Within PET-OMAD-S+D3(BJ) (machine-learned potential), W3MoS6Te2 (space group Pm, no. 6) (-0.75% isotropic strain within the (001) plane) is found to have an energy relative to the unstrained cell of 1.589 meV/atom and a mean in-plane stress, positive in tension of -1.877 GPa.
Within revTPSS, B3NSb2 (space group P3m1, no. 156) is found to have a density of states within about 0.4 eV of the Fermi level of 0.182 states/eV per atom.
When Pt (native platinum, Fm-3m) is measured, the density is 21.45 g/cm³. Within DFT-PBEsol, hcp Pt (space group P6_3/mmc, no. 194) is found to have a density of 21.42 g/cm³, a mean distance to the nearest neighbour of 2.725 Å, a lattice constant a of 2.725 Å, a lattice constant c of 4.704 Å and a shortest distance from Pt to another atom of 2.725 Å.
Al3P2As (space group P3m1) was studied in DFT-PBE, where its bulk modulus equals 77 GPa.
Measurements on CsPbCl3 (Pm-3m) find a bulk modulus of 20.5 GPa (cubic perovskite, single crystal, 323 K, adiabatic, Hill average from single-crystal elastic constants, ultrasonic pulse). α-CsPbCl3 was studied in r2SCAN+D3(BJ), where its bulk modulus equals 26 GPa.
When SiO2 (P3221) is measured, the volume is 12.57 Å³/atom (diffraction). alpha-quartz SiO2 (space group P3_221, no. 154) was studied in DFT (LDA), where its volume equals 12.3 Å³ per atom.
In experiments on CdZnSe2 (alloy, F-43m), the band gap is 2.1 eV (experimental value quoted from Adachi's 2009 compilation). CdZnSe2 (space group R3m) was studied in HSE06@PBE, where its calculated smallest direct gap equals 1.427 eV.
Within DFT-r2SCAN, HfSi3C4 (space group P3m1, no. 156) (20 GPa) is found to have a change in volume of -8.204 %.
ScN (space group P6_3mc, no. 186) (in the InN lattice) was studied in DFT-PBEsol, where its mean distance to the nearest neighbour equals 2.148 Å and its mean distance from the Sc site to its 4 nearest neighbours equals 2.161 Å.
Within DFT-r2SCAN, Al2PAs (space group P-4m2, no. 115) (in the Ga2PAs lattice) is found to have a lowest optical phonon at the zone centre (negative if imaginary) of 133.0 cm⁻¹.
Sn2PO4Cl (space group Ama2, no. 40) (+0.8% isotropic strain within the (001) plane) was studied in DFT-PBEsol, where its hole mass (harmonic mean over directions) equals 0.675 m_e, its energy relative to the unstrained cell equals 0.359 meV/atom and its mean in-plane stress, positive in tension equals 0.657 GPa.
Within SevenNet-0 (machine-learned potential), Sn2GeSi (space group Pm, no. 6) (remark: without LO-TO splitting) is found to have a highest zone-center phonon of 401 cm⁻¹.